First-principles data

## tetragonal NpCs2O2Cl4 [I4/mmm]
r2SCAN+rVV10 shifted to the HSE06 gap results
direct absorption onset at α = 1 μm⁻¹: 4.76 eV
calculated absorption onset energy minus bandgap: 1.21 eV
direct absorption onset at α = 10 μm⁻¹: 4.81 eV
coefficient of direct absorption for 589 nm light: 0.00 per μm
theoretical maximum power conversion efficiency of a 0.5 μm thick solar cell from direct absorption: 0.0 %

## monoclinic C14H8N6O2 [P2_1/c]
r2SCAN+rVV10 results
C 2p orbital occupancy per atom: 2.5
VBM-referenced center of mass of the occupied C 2p partial DOS: -5.25 eV
H 1s orbital occupancy per atom: 0.7
VBM-referenced center of mass of the occupied H 1s partial DOS: -6.38 eV
O 2p orbital occupancy per atom: 4.1
VBM-referenced center of mass of the occupied O 2p partial DOS: -5.60 eV

## BaAu3Si2 [C2/m]
r²SCAN results
calculated band gap: 0.00 eV

## tetragonal Sn2Pd2Ca [P4/nmm]
r²SCAN results
imaginary part of the dielectric constant due to interband transitions at 0.5 eV: 50
imaginary part of the dielectric constant due to interband transitions at 0.75 eV: 59
imaginary part of the dielectric constant due to interband transitions at 1 eV: 33
imaginary part of the dielectric constant due to interband transitions at 1.25 eV: 28
imaginary part of the dielectric constant due to interband transitions at 1.5 eV: 19
imaginary part of the dielectric constant due to interband transitions at 2 eV: 8.4

## Y(SeO3)F [P-1]
r2SCAN shifted to the HSE06 gap results
refractive index at 589 nm in a direction 19° from the a axis: 1.63
n (λ = 589 nm, E at 7° to c): 1.75
index of refraction at 589 nm along a principal axis tilted 9° from b: 1.81

## orthorhombic MgEuF4 [Cmcm], 151Eu Mössbauer parameters
r²SCAN results
Eu isomer shift relative to EuF3: -15.9 mm/s
Mössbauer quadrupole coupling of europium: 21.72 mm/s
electric field gradient V_zz at Eu: 17.3 ×10²¹ V/m²
η of the EFG at Eu: 0.52

## Ag2CdSnTe3S [Cm]
r2SCAN+rVV10 results
VBM-referenced center of mass of the occupied S 3p partial DOS: -3.56 eV

## orthorhombic Co3FeLa2 [Cmcm]
r²SCAN results
calculated band gap: 0.00 eV

## orthorhombic Np2Rb3S7 [Cmmm]
r2SCAN+rVV10 results
Fermi-level DOS projected onto Np 6d orbitals (per eV per Np atom): 0.025
Fermi-level DOS projected onto Np 5f orbitals (per eV per Np atom): 0.58
Fermi-level DOS projected onto S 3p orbitals (per eV per S atom): 0.080

## tetragonal Mn2Cs3Br7 [I4/mmm]
r2SCAN+U+rVV10 results
mean atomic volume: 34.1 A^3/atom

## orthorhombic AgLaCaSe3 [Cmcm]
r2SCAN+rVV10 results
Pugh's ratio B/G: 3.25
longitudinal sound velocity: 3.49 km/s
v_t: 1.63 km/s
v_m: 1.83 km/s
Debye temp.: 184 K
minimum lattice thermal conductivity κ_min: 0.43 W/m-K

## tetragonal CuAgBa2S2F2 [P-4m2]
r²SCAN results
ΔH_f: -2.25 eV per atom

## bcc Ta
r²SCAN results
ε′(633 nm): -4.7
optical dielectric constant (imaginary part, 633 nm): 6.3

## tetragonal RuMoTaTi [P4mm]
r²SCAN results
Fermi-level density of states: 0.76 per eV per atom

## monoclinic AgSbTeSe [Cm]
r2SCAN+rVV10 results
Fermi-level DOS projected onto Ag 4d orbitals (per eV per Ag atom): 0.010
Fermi-level DOS projected onto Sb 5s orbitals (per eV per Sb atom): 0.002
Fermi-level DOS projected onto Sb 5p orbitals (per eV per Sb atom): 0.015
Fermi-level DOS projected onto Te 5s orbitals (per eV per Te atom): 0.002
Fermi-level DOS projected onto Te 5p orbitals (per eV per Te atom): 0.020
Fermi-level DOS projected onto Se 4p orbitals (per eV per Se atom): 0.022

## trigonal Bi2Pb2S5 [P-3m1]
r2SCAN+rVV10 results
in-plane (ab) hole effective mass: 0.71 mₑ
hole effective mass along the c axis: 0.83 mₑ

## tetragonal Rh4Y3Ca [P4/mmm]
r²SCAN results
Fermi-level DOS projected onto Ca 3d orbitals (per eV per Ca atom): 0.16
Fermi-level DOS projected onto Y 4d orbitals (per eV per Y atom): 0.33
Fermi-level DOS projected onto Rh 4d orbitals (per eV per Rh atom): 0.30

## Ba2Pt6SnB [R-3m], 119Sn Mössbauer spectrum
r²SCAN results
chemical isomer shift of tin relative to SnO2 or CaSnO3: 1.50 mm/s
quadrupole splitting ΔE_Q of Sn: 1.50 mm/s
electric field gradient V_zz at Sn: -18.1 ×10²¹ V/m²
η of the EFG at Sn: 0.00

## tetragonal CrLaSrO4 [I4mm]
HSE06 results
maximum absolute local magnetic moment on Cr (atomic-sphere integration): 2.36 μ_B
expt.: CrLaSrO4 (tetragonal K2NiF4-type layered perovskite, I4/mmm): ordered moment = 2.25 μB (single crystal, for Cr, 4 K, single-crystal neutron diffraction)

## Cs2Cu2CrS4 [P42/mcm]
r²SCAN results
mean atomic volume: 24.5 A^3/atom

## rhombohedral CoSmH6 [R-3m]
r²SCAN results
Sm 5d orbital occupancy per atom: 1.8
VBM-referenced center of mass of the occupied Sm 5d partial DOS: -2.91 eV
Co 3d orbital occupancy per atom: 7.9
VBM-referenced center of mass of the occupied Co 3d partial DOS: -0.91 eV
H 1s orbital occupancy per atom: 1.2
VBM-referenced center of mass of the occupied H 1s partial DOS: -3.17 eV

## rhombohedral Ni8YLa3 [R3m]
r²SCAN results
Ni 3d orbital occupancy per atom: 8.8
centre of gravity of the occupied Ni 3d states with respect to the Fermi energy: -1.92 eV

## Hf3Co2RhGa3 [P-62m]
r²SCAN results
(ρλ)_max (worst transport axis): 24.5 ×10⁻¹⁶ Ω m²

## orthorhombic ZnCuF4 [Cmmm]
r2SCAN shifted to the HSE06 gap results
RI at 589 nm (along a): 1.52
RI at 589 nm (along b): 1.57
refractive index n in the crystallographic c direction at λ = 589 nm: 1.55